{"compound": "Gd3OSc", "space_group": "Pm-3m, no. 221", "system": "under an applied pressure of 3 GPa", "method": "PBEsol", "remark": "not the ground state", "a [Å]": 4.762, "mass per unit volume [g/cc]": 8.192, "mean distance to the closest neighbouring atom [Å]": 2.578, "shortest center-to-vertex distance in the O coordination polyhedron [Å]": 2.381, "distance from oxygen to the furthest atom in its first coordination sphere [Å]": 2.381, "relative change in volume ΔV/V0 [%]": -3.982}
{"compound": "GeSiS2Se2", "space_group": "C2", "method": "r²SCAN", "a [Å]": 8.161, "cell length b [Å]": 9.104, "unit-cell parameter c [Å]": 5.676, "mass per unit volume [g/cc]": 3.525, "mean distance to the closest neighbouring atom [Å]": 2.203, "β (conventional cell) [°]": 133.9}
{"compound": "Mo3NiRu2", "space_group": "P-6m2, no. 187", "method": "r²SCAN", "a [Å]": 2.734, "unit-cell parameter c [Å]": 13.07, "mass per unit volume [g/cc]": 10.77, "mean distance to the closest neighbouring atom [Å]": 2.671}
{"compound": "hexagonal GeMn3", "system": "biaxially strained by -1.2% in the (11-20) plane", "method": "r²SCAN", "a [Å]": 5.408, "unit-cell parameter c [Å]": 4.331, "mass per unit volume [g/cc]": 7.130, "mean distance to the closest neighbouring atom [Å]": 2.661, "shortest center-to-vertex distance in the Ge coordination polyhedron [Å]": 2.659, "distance from germanium to the furthest atom in its first coordination sphere [Å]": 2.737, "measured": "unstrained GeMn3 (hexagonal DO19, P63/mmc): a = 5.36, c = 4.32 Å"}
{"compound": "BiBrSr2", "space_group": "R-3m, no. 166", "method": "HSE06", "a [Å]": 4.864, "unit-cell parameter c [Å]": 22.46, "mass per unit volume [g/cc]": 5.025, "mean distance to the closest neighbouring atom [Å]": 3.331, "average distance d_avg from Br to the 6 nearest atoms [Å]": 3.471}
{"compound": "AgNiZn5", "space_group": "P4/mmm, no. 123", "method": "r²SCAN", "a [Å]": 4.164, "unit-cell parameter c [Å]": 5.934, "mass per unit volume [g/cc]": 7.963, "mean distance to the closest neighbouring atom [Å]": 2.508}
{"compound": "Mg2ScY3", "space_group": "P4/mmm, no. 123", "method": "r²SCAN", "a [Å]": 3.725, "unit-cell parameter c [Å]": 12.23, "mass per unit volume [g/cc]": 3.527, "mean distance to the closest neighbouring atom [Å]": 3.322, "shortest center-to-vertex distance in the Y coordination polyhedron [Å]": 3.314, "distance from yttrium to the furthest atom in its first coordination sphere [Å]": 4.181}
{"compound": "1T-SSeSn", "method": "r²SCAN+D3(BJ)", "a [Å]": 3.743, "unit-cell parameter c [Å]": 6.084, "mass per unit volume [g/cc]": 5.169, "mean distance to the closest neighbouring atom [Å]": 2.628, "shortest center-to-vertex distance in the Sn coordination polyhedron [Å]": 2.600, "distance from tin to the furthest atom in its first coordination sphere [Å]": 2.683}
{"compound": "1T-SnSe2", "space_group": "P-3m1", "system": "+0.75% uniaxial strain along [1-100]", "method": "r²SCAN+D3(BJ)", "a [Å]": 3.845, "unit-cell parameter c [Å]": 6.212, "mass per unit volume [g/cc]": 5.803, "mean distance to the closest neighbouring atom [Å]": 2.711, "shortest center-to-vertex distance in the Sn coordination polyhedron [Å]": 2.711, "distance from tin to the furthest atom in its first coordination sphere [Å]": 2.722, "measured": "unstrained SnSe2 (CdI2 type (C6), P-3m1): a = 3.811 Å; unstrained SnSe2 (trigonal, P-3m1): density 6.01 g/cm³"}
{"compound": "Ag3Sb", "space_group": "Pmmn", "method": "r²SCAN", "a [Å]": 4.885, "cell length b [Å]": 5.989, "unit-cell parameter c [Å]": 5.323, "mass per unit volume [g/cc]": 9.498, "mean distance to the closest neighbouring atom [Å]": 2.954, "measured": "a = 4.85, b = 5.99, c = 5.24 Å (diffraction, on the paper's own axes); Ag3Sb (dyscrasite, Pmm2): density 9.74 g/cm³"}
{"compound": "AuInPd4", "space_group": "P-1, no. 2", "method": "r²SCAN", "a [Å]": 3.942, "cell length b [Å]": 4.872, "unit-cell parameter c [Å]": 5.769, "mass per unit volume [g/cc]": 12.73, "mean distance to the closest neighbouring atom [Å]": 2.809, "average distance d_avg from In to the 12 nearest atoms [Å]": 2.830}
{"compound": "BiSbSeTe2", "space_group": "C2/m, no. 12", "method": "r²SCAN+D3(BJ)", "a [Å]": 20.59, "cell length b [Å]": 4.249, "unit-cell parameter c [Å]": 7.375, "mass per unit volume [g/cc]": 6.896, "mean distance to the closest neighbouring atom [Å]": 2.965, "β (conventional cell) [°]": 96.90}
{"compound": "In2LaYZn2", "space_group": "P-3m1, no. 164", "method": "PBEsol", "a [Å]": 4.633, "unit-cell parameter c [Å]": 7.550, "mass per unit volume [g/cc]": 6.960, "mean distance to the closest neighbouring atom [Å]": 2.864}
{"compound": "Ag3AlGa2O6", "space_group": "C2/m", "system": "-1% uniaxial strain along [001]", "method": "r²SCAN", "a [Å]": 5.112, "cell length b [Å]": 8.853, "unit-cell parameter c [Å]": 6.348, "mass per unit volume [g/cc]": 6.982, "mean distance to the closest neighbouring atom [Å]": 1.978, "shortest center-to-vertex distance in the O coordination polyhedron [Å]": 1.922}
{"compound": "epsilon-Ag3Sn", "space_group": "Pmmn, no. 59", "system": "biaxially strained by -2% in the (001) plane", "method": "r²SCAN", "a [Å]": 4.725, "cell length b [Å]": 5.885, "unit-cell parameter c [Å]": 5.343, "mass per unit volume [g/cc]": 9.888, "mean distance to the closest neighbouring atom [Å]": 2.922, "shortest center-to-vertex distance in the Ag coordination polyhedron [Å]": 2.915, "measured": "Ag3Sn (Pmmn): a = 4.78, b = 5.968, c = 5.184 Å (diffraction, on the paper's own axes); unstrained Ag3Sn (Cu3Ti type (oP8), Pmmn): density 9.93 g/cm³"}
{"compound": "antiperovskite Ba3OSn", "space_group": "Pm-3m, no. 221", "method": "r²SCAN", "a [Å]": 5.469, "mass per unit volume [g/cc]": 5.550, "mean distance to the closest neighbouring atom [Å]": 2.961, "average distance d_avg from Sn to the 12 nearest atoms [Å]": 3.867, "measured": "a = 5.448 Å (antiperovskite)"}